Calculated properties

| compound | symmetry | case | method | remark | result | experiment |
|---|---|---|---|---|---|---|
| tetragonal Ti₂TaWN₂ | P4mm | - | DFT-LDA | - | formation energy -0.82 eV per atom | - |
| cubic LiZrRhGe | F4̄3m | - | DFT (PBEsol) | - | bulk modulus 149 GPa | - |
| monoclinic Ti₃CuAl₂ | Pm | - | HSE12+SOC | - | calculated band gap 0.00 eV | - |
| tetragonal Ti₂Cd | I4/mmm | fixed Ti₂Ir cell | LDA+SOC | - | calculated band gap 0.00 eV | - |
| PtSe6Br2 | P-1 | - | DFT (r2SCAN) | doubtful: it includes the strain energy of another functional's geometry | formation energy -0.20 eV per atom | - |
| rhombohedral YAuTe₂ | R3̄m | - | DD-r2SCANH | - | calculated band gap 1.80 eV | - |
| cubic MgRuIrGe | F4̄3m | - | DFT (PBEsol) | - | formation energy -0.30 eV per atom | - |
| monoclinic Cs₂KRbAu₂P₂ | Pm | - | r2SCAN+D3(BJ)-ATM | - | hole mass (harmonic mean over directions) 1.399 m_e; highest zone-centre vibration of the computed cell 309.4 cm⁻¹; energy of mixing from CsRbAuP and CsKAuP in the P21/m structure 1.505 meV/atom | - |
| tetragonal TaTe₄ | P4/mcc | under +3.38% shear between [110] and [001] | r2SCAN+D3(BJ)-ATM | - | calculated band gap 0.00 eV | unstrained TaTe4 (P4/mcc): band gap 0 eV (metallic, no gap) |
| TaNbAl4 | F-43m | on the lattice of ZrNbAl4 | DFT (r2SCAN) | - | density of states within about 0.2 eV of the Fermi level 0.672 states/eV per atom; Drude plasma energy (mean over directions) 4.940 eV; resistivity times mean free path, ρλ (mean over directions) 10.72 10⁻¹⁶ Ω m² | - |
| rhombohedral NaLi₂AsBr₆ | R3̄ | - | DFT (r2SCAN) | without LO-TO splitting | highest zone-center phonon frequency 287 cm⁻¹ | - |
| delafossite CuAlO2 | R-3m | +0.8% uniaxial strain along [11-20] | DFT (PBEsol) | - | lowest optical phonon at the zone centre (negative if imaginary) 154.5 cm⁻¹; mean electronic relative permittivity 5.715; long-wavelength refractive index (mean over directions) 2.391 | unstrained CuAlO2 (R-3m): electronic permittivity 5.1 (single crystal, in the basal plane, fit to refractive-index dispersion from interference fringes) |
| tetragonal YScIn | P4/nmm | - | DFT (r2SCAN) | - | resistivity from phonons at 300 K (in the basal plane) 112.9 μΩ cm; resistivity from phonons at 300 K (along c) 226.6 μΩ cm; electron-phonon coupling constant λ 0.684; electrons' mean free path at 300 K 2.151 nm | - |
| Sr3MoO6 | C2/m | - | DFT (PBEsol) | - | volume 14.6 Å³ per atom | - |
| monoclinic Hf₂ZrSSe₅ | Cm | - | r2SCAN+D3(BJ) | - | lowest optical phonon at the zone centre (negative if imaginary) 57.41 cm⁻¹ | - |
| cubic Rh₇Ga | Fm3̄m | - | HSEsol | - | density of states within about 0.2 eV of the Fermi level 0.822 states/eV per atom | - |
| AgHSe | Aem2 | +1% biaxial strain in the (100) plane | HSE06+D3(BJ) | doubtful: it relaxed to a cell whose proportions differ from the given one's by over 8%; without LO-TO splitting | highest zone-center phonon frequency 2359 cm⁻¹ | - |
| tetragonal TiSi | P4/mmm | - | rev-vdW-DF2 | - | volume 14.4 Å³ per atom | - |
| tetragonal LaSi₂NbO₈ | I4̄m2 | - | DFT (PBEsol) | - | lowest optical phonon at the zone centre (negative if imaginary) 83.65 cm⁻¹; mean electronic relative permittivity 4.627; mean lattice thermal conductivity at 300 K 3.662 W/(m K); lattice thermal conductivity across the c axis at 300 K 3.482 W/(m K); lattice thermal conductivity along the c axis at 300 K 4.021 W/(m K); mean lattice thermal conductivity at 300 K with a single isotope of each element 3.666 W/(m K) | - |
| cubic B₄As₃P | P4̄3m | - | PET-OMat-S (machine-learned potential) | - | volume 13.4 Å³ per atom | - |
| Ge2AlGa3O8 | P1 | - | DFT (r2SCAN) | - | volume 14.5 Å³ per atom | - |
| monoclinic Si₂S₃O | C2 | (010) in-plane biaxial strain of +3% | HSE12s | - | volume 21.7 Å³ per atom | - |
| rhombohedral V₃MoO₆ | R3 | - | LDA+U | doubtful | largest spin moment on one atom 2.307 μB | - |
| Li2CdSiTe4 | I-42m | - | PET-OMAD-S+D3(BJ) (machine-learned potential) | - | elastic constant C44 10.51 GPa; Poisson's ratio (Hill average) 0.355; longitudinal speed of sound in a polycrystal 3.109 km/s; transverse speed of sound in a polycrystal 1.472 km/s; elastic Debye temperature 162.1 K | - |
| tetragonal TaCuGa₂ | P4/mmm | - | DFT (PBEsol) | - | density of states within about 0.2 eV of the Fermi level 0.228 states/eV per atom; mean Fermi velocity 7.406 10⁵ m/s; shear modulus (Hill average) 81.67 GPa; Young's modulus (Hill average) 209.5 GPa; elastic constant C11 247.1 GPa; elastic constant C12 116.5 GPa | - |
| monoclinic CuIn | C2/m | - | DFT (PBEsol) | - | volume 17.4 Å³ per atom | - |
| monoclinic MoTeSe | Cm | - | DFT-LDA | - | calculated band gap 0.73 eV | - |
| orthorhombic Sc₂Co₄BCSi₂ | Amm2 | - | BLYP | - | density of states within about 0.4 eV of the Fermi level 0.562 states/eV per atom; energy of mixing from ScCo2BSi and ScCo2CSi in the I4mm structure -4.336 meV/atom | - |
| CuO | P42/mmc | -2.4% uniaxial strain along [001] | hybrid DFT (HSE06) | - | calculated band gap 0.00 eV | - |
| Mg2Si2PSbAs2 | C2 | - | DFT (r2SCAN) | - | calculated band gap 1.27 eV | - |
| tetragonal Ga₃BP₄ | P4̄m2 | (001) in-plane biaxial strain of +0.75% | GW (G0W0 from HSE06) | - | calculated smallest direct gap 1.671 eV | - |
| tetragonal InGaB₂N₄ | I4̄2m | - | TASK | - | mean electron effective mass 0.29 electron masses | - |